{"formula": "MgO", "sg": "Pm-3n", "xc": "r2SCAN", "G_VRH [GPa]": 36.79, "isotropic Young's modulus in the Voigt–Reuss–Hill (VRH) scheme [GPa]": 98.84, "energy relative to the rock-salt phase [meV atom⁻¹]": 202.1, "observed": "MgO (Fm-3m): shear modulus = 131 GPa; MgO (phase not stated): Young's modulus = 316 GPa (ceramic, 298 K, dense, single-phase)"}
{"formula": "SeTe3VW", "sg": "No. 156", "case": "biaxially strained by -1.2% in the (0001) plane", "xc": "rev-vdW-DF2", "density of states within about 0.2 eV of the Fermi energy [states/eV per atom]": 0.327, "spin polarisation in the vicinity of the Fermi level [%]": -10.87, "highest spin moment of any atom [μ_B]": 0.786, "ΔE vs. the undeformed cell [meV atom⁻¹]": 3.436, "average in-plane stress (tensile positive) [GPa]": -1.805}
{"formula": "ZrTaNbVC4", "sg": "R3m", "xc": "r²SCAN+D3(BJ)-ATM+SOC", "remark": "doubtful: it includes the strain energy of another functional's geometry", "E_form [eV per atom]": -0.7}
{"formula": "Ge2Ni2Th", "sg": "No. 139", "case": "+1.5% biaxial strain in (001), no Poisson relaxation", "xc": "PBEsol", "theoretical energy band gap [eV]": 0.0}
{"formula": "Au6S5Tl4", "sg": "No. 157", "xc": "PW91", "theoretical energy band gap [eV]": 1.2}
{"formula": "MgO2Zn", "sg": "No. 166", "case": "biaxially strained by -2.4% in the (0001) plane", "xc": "PBEsol", "ΔE vs. the undeformed cell [meV atom⁻¹]": 13.27, "average in-plane stress (tensile positive) [GPa]": -9.445}
{"formula": "SSe5Sn2Zr", "case": "sheet, lattice parameters set to TiSn2SSe5 values", "xc": "PBEsol", "remark": "doubtful", "E_vac − E_CBM [eV]": 5.6}
{"formula": "Li4YSbO6", "sg": "C2", "xc": "HSE06@PBE", "theoretical direct band gap [eV]": 5.592}